Simulation summary

crystal  space group  case  functional  remark  result  observed
C1 Si1  P-6m2, hexagonal  -  r²SCAN  -  density of states at the Fermi level 0.256 states/eV per atom; mean Fermi velocity 11.44 10⁵ m/s; energy relative to the R3m structure 1470 meV/atom  -
Ga1 In1 Se1 Te1  Cm, monoclinic  -  MACE-MPA-0 (machine-learned potential)  without LO-TO splitting  highest zone-center phonon 134 cm⁻¹  -
Hf1 O4 Zr1  P21, monoclinic  -3.6% biaxial strain parallel to (001)  CHGNet 0.3.0+D3(BJ) (machine-learned potential)  -  volume 11 Å³ per atom  -
ZnSe  P63mc  on the lattice of MnSe  PET-OMat-S (machine-learned potential)  -  bulk modulus 34 GPa  unstrained ZnSe (F-43m): bulk modulus = 59 GPa (polycrystal, 298 K)
Ce1 Cs3 F6  Fm-3m, cubic  -  GGA-PBE  -  lattice constant a 10.30 Å; density 3.963 g/cm³; mean distance to the nearest neighbour 2.625 Å  a = 9.93 Å (diffraction)
InGaSb2  Cc  -  PET-MAD-S 1.6+D3(BJ) (machine-learned potential)  -  formation energy -0.2 eV per atom  -
Co3 Ni1 Si8  I4/mmm, tetragonal  -1% biaxial strain parallel to (001)  GGA-PBE  -  calculated band gap 0.0 eV  -
Sc5InN6  P2/m  -1% uniaxial strain along [010]  GGA-PBE  -  hole mass (harmonic mean over directions) 0.409 m_e; energy relative to the unstrained cell 1.322 meV/atom; uniaxial stress, positive in tension -3.653 GPa  -
Cl2 Pb1  Fm-3m, cubic  -  GGA-PBEsol  -  volume 28 Å³ per atom  Cl2 Pb1 (Pnma): volume = 25.91 Å³/atom (diffraction)
Nb2 O9 Pb3 Zr1  Cmmm, orthorhombic  cell parameters taken from Pb3ZrTi2O9  r²SCAN  -  mean distance to the nearest neighbour 2.158 Å; mean distance from the Nb site to its 6 nearest neighbours 1.994 Å  -
Ge3 Si1 Ti2  C222, orthorhombic  -  GGA-PBE  -  formation energy -0.4 eV per atom  -
Na  I4/mmm, tetragonal  -  AM05+SOC  -  density of states within about 0.2 eV of the Fermi level 0.459 states/eV per atom; mean Fermi velocity 10.61 10⁵ m/s  -
Ge1 Mg2 O6 Si1  R3, rhombohedral  -  rigid-ion Morse (force field)  -  elastic constant C44 63.84 GPa; Poisson's ratio (Hill average) 0.302; longitudinal speed of sound in a polycrystal 8.564 km/s; transverse speed of sound in a polycrystal 4.559 km/s; elastic Debye temperature 714.1 K  -
As2 Pb1 Sn1  P-6m2, hexagonal  cell parameters taken from PbSnSb2  DFT-LDA  -  mean distance to the nearest neighbour 2.972 Å; mean distance from the As site to its 5 nearest neighbours 2.998 Å  -
Ag1 O6 Sb1 Ti2  R3, rhombohedral  -0.75% biaxial strain parallel to (0001)  GGA-PBE  -  strain normal to the (0001) plane 0.676 %  -
Ba2 O9 Sr1 Ti3  Cm, monoclinic  -  GGA-PBEsol  -  formation energy -3.2 eV per atom  -
Al1 Ga2 N1 P2  Imm2, orthorhombic  at a pressure of 20 GPa  GGA-PBE  without LO-TO splitting  highest zone-center phonon 685 cm⁻¹  -
Sc2In  P63/mmc  -  PW91  -  density of states within about 0.2 eV of the Fermi level 1.394 states/eV per atom  -
Ga1 In1 P1 Sb1  R3m, rhombohedral  -  r²SCAN  -  volume 27 Å³ per atom  -
Ni1 Si2  I4/mcm, tetragonal  +1.6% biaxial strain parallel to (001)  MACE-MPA-0 (machine-learned potential)  -  energy relative to the unstrained cell 7.648 meV/atom; mean in-plane stress, positive in tension 5.988 GPa  -
Au1 Ni2 Sn1  Fm-3m, cubic  -  GGA-PBEsol  -  formation energy -0.2 eV per atom  -
rock-salt CdTe  Fm-3m, cubic  -  DFT-LDA  -  volume 26 Å³ per atom  CdTe (F-43m): volume = 34.01 Å³/atom (diffraction)
LaFeAl2O6  I-42m  -  WC  not the ground state  magnetic moment 0.5 μB per atom  -
Cu2 H2 O1 S1  Pm, monoclinic  -  GGA-PBE  doubtful: the gap is so narrow that the bands may be crossed or inverted  calculated band gap 0.0 eV  -